{"formula": "hexagonal CdS", "case": "+2% biaxial (10-10) strain at constant perpendicular cell length", "xc": "vdW-DF-cx", "energy relative to the unstrained cell [meV/atom]": 7.963, "mean in-plane stress, positive in tension [GPa]": 2.424}
{"formula": "W", "sg": "Im-3m", "case": "-4.5% biaxial strain in the (001) plane, other dimensions held", "xc": "GFN1-xTB (tight binding)", "energy relative to the unstrained cell [meV/atom]": 163.5, "mean in-plane stress, positive in tension [GPa]": -39.03}
{"formula": "Ta2MoOs", "sg": "Fm-3m", "case": "+3% biaxial strain in the (001) plane", "xc": "PBE", "density of states within about 0.2 eV of the Fermi level [states/eV per atom]": 0.290, "mean Fermi velocity [10⁵ m/s]": 4.646, "energy relative to the unstrained cell [meV/atom]": 47.80, "mean in-plane stress, positive in tension [GPa]": 14.91}
{"formula": "trigonal TiPtS2Se2", "sg": "P3m1", "xc": "MACE-MPA-0 (machine-learned potential)", "remark": "doubtful: it includes the strain energy of another functional's geometry", "formation energy [eV/atom]": -0.7}
{"formula": "orthorhombic ordered Hg0.5Zn0.5Se0.5Te0.5", "sg": "Pmm2", "xc": "PBEsol", "calculated band gap [eV]": 0.0}
{"formula": "trigonal Al4ZrC4", "sg": "P-3m1", "case": "uniaxially strained by +1% along [1-100]", "xc": "r²SCAN", "mean transverse strain [%]": -0.216}
{"formula": "rhombohedral ordered Ge0.4Si0.6", "sg": "R3m", "xc": "PBE", "lattice constant a [Å]": 3.939, "lattice constant c [Å]": 48.24, "density [g/cm³]": 3.528, "mean distance to the nearest neighbour [Å]": 2.404}
{"formula": "trigonal InScO3", "sg": "P3m1", "case": "cell parameters taken from LuScO3", "xc": "PBEsol", "mean distance to the nearest neighbour [Å]": 2.146, "mean distance from the In site to its 7 nearest neighbours [Å]": 2.290}
{"formula": "hexagonal WTiSi2", "sg": "P-6m2", "xc": "MACE-MPA-0 (machine-learned potential)", "lowest optical phonon at the zone centre (negative if imaginary) [cm⁻¹]": 92.21}
{"formula": "stannite Cu2ZnSnS4", "xc": "MACE-MPA-0 (machine-learned potential)", "energy relative to the I-4 structure [meV/atom]": -0.34}
{"formula": "W2Mo2Ge3Si5", "sg": "Pm", "case": "+2% uniaxial strain along [010]", "xc": "MACE-MPA-0 (machine-learned potential)", "energy relative to the unstrained cell [meV/atom]": 7.897, "uniaxial stress, positive in tension [GPa]": 8.766}
{"formula": "Au", "sg": "Fm-3m", "experimental value": "volume 16.96 Å³/atom (diffraction)", "xc": "PBE", "volume [Å³/atom]": 18}
{"formula": "TaZrSi2", "sg": "R-3m", "case": "-2% biaxial strain in the (0001) plane", "xc": "PBEsol", "lowest optical phonon at the zone centre (negative if imaginary) [cm⁻¹]": 139.1}
{"formula": "triclinic Rb2Fe2P2O9", "sg": "P-1", "xc": "PBE+U", "lattice constant a [Å]": 5.222, "lattice constant b [Å]": 6.915, "lattice constant c [Å]": 8.289}
{"formula": "PbSnS3", "sg": "R3m", "xc": "rev-vdW-DF2", "density of states within about 0.2 eV of the Fermi level [states/eV per atom]": 0.156}
{"formula": "trigonal KAlSnO4", "sg": "P31c", "xc": "rSCAN", "formation energy [eV/atom]": -2.3}
{"formula": "B2 RhAl", "sg": "Pm-3m", "case": "at a pressure of 5 GPa", "experimental value": "RhAl (CsCl type, Pm-3m) at ambient pressure: a = 2.98 Å; RhAl (Pm-3m) at ambient pressure: density 8.1 g/cm³ (X-ray)", "xc": "PBEsol", "lattice constant a [Å]": 2.950, "density [g/cm³]": 8.400, "mean distance to the nearest neighbour [Å]": 2.555, "shortest distance from Rh to its first shell of neighbours [Å]": 2.555, "longest distance from Rh to its first shell of neighbours [Å]": 2.555, "change in volume [%]": -2.204}
{"formula": "wurtzite InAs", "sg": "P63mc", "experimental value": "InAs (cubic, F-43m): bulk modulus 58 GPa", "xc": "PBEsol", "bulk modulus [GPa]": 57}
{"formula": "CdCl2", "case": "atomically thin sheet, biaxial strain ε_∥ = +1.6%", "xc": "LDA", "lowest optical phonon at the zone centre (negative if imaginary) [cm⁻¹]": 132.1}
{"formula": "PbO", "case": "atomically thin sheet, biaxial strain ε_∥ = +2%", "xc": "PBE", "mean distance to the nearest neighbour [Å]": 2.370, "height between the outermost atoms [Å]": 2.330, "shortest distance from O to its first shell of neighbours [Å]": 2.370, "longest distance from O to its first shell of neighbours [Å]": 2.370}
{"formula": "cubic ordered Si0.125Ge0.875", "sg": "P-43m", "xc": "LDA", "volume [Å³/atom]": 21}
{"formula": "hexagonal ordered Ni2Si0.25Ge0.75", "sg": "P-6m2", "case": "at a pressure of 4 GPa", "xc": "PBE", "lattice constant a [Å]": 3.976, "lattice constant c [Å]": 10.06, "density [g/cm³]": 8.624, "mean distance to the nearest neighbour [Å]": 2.361, "shortest distance from Ni to its first shell of neighbours [Å]": 2.296, "longest distance from Ni to its first shell of neighbours [Å]": 2.657}
{"formula": "In3GaAsSb3", "sg": "Cm", "case": "+0.75% uniaxial strain along [100]", "xc": "PET-OMat-S (machine-learned potential)", "energy relative to the unstrained cell [meV/atom]": 0.367, "uniaxial stress, positive in tension [GPa]": 0.489}
{"formula": "InSb-I", "experimental value": "band gap 0.17 eV (sphalerite, 300 K, direct)", "xc": "HSE06", "calculated smallest direct gap [eV]": 0.179}
{"formula": "tetragonal CuSnO2", "sg": "P4mm", "xc": "LDA", "mean Fermi velocity [10⁵ m/s]": 3.732}
{"formula": "cubic perovskite PbSnO3", "sg": "Pm-3m", "experimental value": "PbSnO3 (Fd-3m): volume 15.39 Å³/atom (diffraction)", "xc": "CHGNet 0.3.0 (machine-learned potential)", "volume [Å³/atom]": 14}
{"formula": "orthorhombic PtNiGeSi", "sg": "Pmc21", "case": "(001) plane strained biaxially by -0.5%", "xc": "PBEsol", "density of states within about 0.2 eV of the Fermi level [states/eV per atom]": 0.249, "energy relative to the unstrained cell [meV/atom]": 0.537, "mean in-plane stress, positive in tension [GPa]": -1.289}
{"formula": "orthorhombic ordered NiMo0.5W0.5Si4", "sg": "C222", "xc": "MACE-MPA-0 (machine-learned potential)", "remark": "doubtful: it relaxed to a cell whose proportions differ from the given one's by over 8%; without LO-TO splitting", "highest zone-center phonon frequency [cm-1]": 336}
{"formula": "cubic Li6CaCl8", "sg": "Fm-3m", "xc": "SevenNet-0 (machine-learned potential)", "volume [Å³/atom]": 19}
{"formula": "cubic perovskite KSnI3", "sg": "Pm-3m", "case": "at 1.5 GPa", "xc": "PET-MAD-S 1.6 (machine-learned potential)", "volume [Å³/atom]": 44}
{"formula": "rhombohedral ordered Hf0.2Zr0.4Ti0.4N", "sg": "R-3m", "xc": "PBEsol", "density of states within about 0.2 eV of the Fermi level [states/eV per atom]": 0.375}
{"formula": "alpha-quartz SiO2", "sg": "P3221", "case": "uniaxially strained by +1.2% along [0001]", "experimental value": "unstrained SiO2 (P3121): volume 12.58 Å³/atom (diffraction)", "xc": "non-SCC DFTB (tight binding)", "volume [Å³/atom]": 12}